First-principles data

r²SCAN predicts that KGdP2O7·2H2O (#14) has an electron density-of-states effective mass of 39 m0, a 300 K effective density of conduction-band states NC of 6.2e+21 cm⁻³, an energy separation to the next conduction band of the same spin of 0.00 eV, a separation between Ec↑ and Ec↓ of 0.61 eV, a hole effective mass of 31 m0 and a hole DOS effective mass of 11 m0.
r2SCAN+rVV10 gives ThMgK2Te4 (#10) an energy separation between the two highest valence bands of 0.12 eV.
r²SCAN predicts that AuPt9Cr2 (#123) has a volume of 15.2 Å^3/atom.
r2SCAN+U predicts that CsCdUBr6 (P312) has a magnetization of 0.091 T.
r²SCAN predicts that Ni12B5As (#71) has a Ni 3d partial density of states at the Fermi level per eV per Ni atom of 0.58, a B 2p partial density of states at the Fermi level per eV per B atom of 0.23, an As 4s partial density of states at the Fermi level per eV per As atom of 0.040 and an As 4p partial density of states at the Fermi level per eV per As atom of 0.44.
r²SCAN predicts that the 119Sn Mössbauer spectrum of Sn3NiLa3 (#12) has an average Mössbauer isomer shift (IS) referenced to CaSnO3 or SnO2 of 1.91 mm/s.
r²SCAN gives Ni2Zr2Ge (#127) a magnitude of the Ni quadrupole coupling constant of 16.5 MHz, a Ni NQR frequency ν_NQR (highest line) of 8.69 MHz, a germanium electric field gradient (Vzz) of 5.02 ×10²¹ V/m², an electric field gradient asymmetry η at the germanium nucleus of 0.00, a magnitude of the Ge quadrupole coupling constant of 23.8 MHz and a Ge NQR frequency ν_NQR (highest line) of 3.96 MHz.
r²SCAN predicts that Ga4Pd2RuY (#166) has an Y 4d partial density of states at the Fermi level per eV per Y atom of 0.61, a Ru 4d partial density of states at the Fermi level per eV per Ru atom of 0.84, a Pd 4d partial density of states at the Fermi level per eV per Pd atom of 0.24, a Ga 4s partial density of states at the Fermi level per eV per Ga atom of 0.037 and a Ga 4p partial density of states at the Fermi level per eV per Ga atom of 0.28.
r²SCAN gives Al7Sc (#225) (remark: metallic, and in good metals electrons carry most of the heat) a bulk modulus divided by modulus of rigidity of 2.09, a longitudinal elastic wave velocity (vl) of 7.10 km/s, a speed of sound (transverse waves) of 3.84 km/s, a mean sound velocity vm of 4.28 km/s, a characteristic Debye temperature Θ of 499 K and a minimum lattice thermal conductivity κ_min of 1.3 W/m-K.
r²SCAN gives Al2InRh2NiHf3 (#38) an indium electric field gradient (Vzz) of 9.27 ×10²¹ V/m², an electric field gradient asymmetry η at the indium nucleus of 0.55, a magnitude of the In quadrupole coupling constant of 173 MHz, an In NQR frequency ν_NQR (highest line) of 28.1 MHz, an aluminum electric field gradient (Vzz) of 0.96 ×10²¹ V/m² and an electric field gradient asymmetry η at the aluminum nucleus of 0.71.
HSE gives beta-ErLiO2 (remark: 4f levels left out) a computed smallest direct gap of 5.80 eV.
r²SCAN gives Zn5Ir6Nb (#65) a ρλ product along the least favorable axis of 15.7 ×10⁻¹⁶ Ω m².
r²SCAN gives AlNa3P3O9N (#198) a pressure derivative of the band gap of 84.5 meV/GPa, a computed change in band gap per unit volumetric strain of -5.45 eV, a computed direct band gap deformation potential ∂Eg,dir/∂ln V of -5.52 eV and a bulk modulus of elasticity of 64.5 GPa.
When C6H12O6 (P21) is measured, the volume is 7.78 Å³/atom (293 K, diffraction). r2SCAN+rVV10 predicts that C6H12O6 (#4) has a volume of 7.4 Å^3/atom.
r2SCAN+rVV10 predicts that Ca(ClO2)2 (Ccce) has a second-order elastic constant C44 of 16.5 GPa, a second-order elastic constant C55 of 52.3 GPa and a second-order elastic constant C66 of 24.2 GPa.
r²SCAN predicts that PdSc3Ge3 (#12) has a bare conduction-electron plasma energy Ep of 2.62 eV, an unscreened plasma energy (minimum over polarisation directions) of 2.24 eV, a lowest plasmon excitation energy of 15.84 eV, an absorptance averaged over the solar spectrum in the opaque limit of 50 %, a T_vis of a 10 nm film of 27 % and a bandwidth of hyperbolic dispersion of 0.00 eV.
r²SCAN predicts that Sn3Ni12Mn (#123) has a Mn 3d partial density of states at the Fermi level per eV per Mn atom of 0.21, a Ni 3d partial density of states at the Fermi level per eV per Ni atom of 0.73, a Sn 5s partial density of states at the Fermi level per eV per Sn atom of 0.048 and a Sn 5p partial density of states at the Fermi level per eV per Sn atom of 0.18.
r2SCAN+U gives CeBa2SbO6 (#12) a pressure derivative of the band gap of -2.2 meV/GPa, a computed change in band gap per unit volumetric strain of 0.29 eV, a computed direct band gap deformation potential ∂Eg,dir/∂ln V of 0.23 eV, a volume dependence of the magnetic moment, ∂ln m/∂ln V of 0.03 and a bulk modulus of elasticity of 130 GPa.
r²SCAN predicts that Li2TiTaIr2Ga2 (P-4m2) has an electronic density of states N(EF) with SO coupling of 0.81 per eV per atom.
r²SCAN predicts that Sr5Pt2Sn (I4/mcm) has a Sr 4d partial density of states at the Fermi level per eV per Sr atom of 0.47, a Pt 5d partial density of states at the Fermi level per eV per Pt atom of 0.12, a Sn 5s partial density of states at the Fermi level per eV per Sn atom of 0.027 and a Sn 5p partial density of states at the Fermi level per eV per Sn atom of 0.49.
r2SCAN+rVV10 predicts that AlSBr (Pca21) has a magnitude of the S quadrupole coupling constant of 13.5 MHz, a S NQR frequency ν_NQR (highest line) of 6.77 MHz, a bromine electric field gradient (Vzz) of 30.9 ×10²¹ V/m², an electric field gradient asymmetry η at the bromine nucleus of 0.05, a magnitude of the Br quadrupole coupling constant of 231 MHz and a Br NQR frequency ν_NQR (highest line) of 115 MHz.
r²SCAN predicts that InMgCa (#194) has a ρλ product along the least favorable axis of 25.6 ×10⁻¹⁶ Ω m².
r2SCAN+rVV10 predicts that Bi5InLa8 (#82) has a ρλ product along the least favorable axis of 60.9 ×10⁻¹⁶ Ω m² and a transport spin polarisation of 60 %.
r²SCAN gives CoRuSn4 (I422) a volume dependence of the magnetic moment, ∂ln m/∂ln V of 1.77 and a bulk modulus of elasticity of 113 GPa.